Formula  Space group  System  Theory  Remark  Average volume per atom [A^3/atom]  measured
tellurantimony (antimony tritelluride)  -  -  BEEF-vdW  -  34.9  volume 31.97 Å³/atom (302 K, diffraction)
TiPdCuIn  F-43m  -  DFT-PBEsol  -  15.4  -
cubic magnesium dioxide  -  under biaxial strain of -2% in the (001) plane  PET-OMat-S (machine-learned potential)  -  9.5  -
Ti2RuSi2  Immm  under biaxial strain of +0.8% in the (001) plane  DFT-HSE06  -  14.7  -
Al2PAs  Pmn21  -  MS-B86bl  -  22.1  -
L12 CrNi3  -  uniaxially strained by -1% along [001]  DFT-PBEsol  -  10.7  -
NaGeO6I  P312  -  WC  -  13.3  -
CsInW2O8  P-3m1  -3% biaxial strain in the (10-10) plane  WC  -  19.6  -
TaCoGe  F-43m  -  DFT-r2SCAN  -  15.1  -
LaBiAl2O6  Imm2  +1.5% uniaxial strain along [100]  DFT-r2SCAN  -  11.1  -
BaRa3Pd2O6  C2  -  GAM  -  19.7  -
Rb2PdF5  P4/mmm  -1.2% biaxial strain in the (100) plane  rev-vdW-DF2  -  19.3  -
ZnSiSb2  I-42d  +1% biaxial strain in the (100) plane  DFT-HSE06  -  27.9  -
alpha-cadmium indium selenide  -  -  DFT-PBEsol  -  28.2  -
MnHgCl2  C2/m  under biaxial strain of +1.6% in the (010) plane  DFT-HSE06  doubtful: it relaxed to a cell whose proportions differ from the given one's by over 8%  32.4  -
tetragonal TiIr  -  -  GAM  -  14.9  volume 15.21 Å³/atom (diffraction)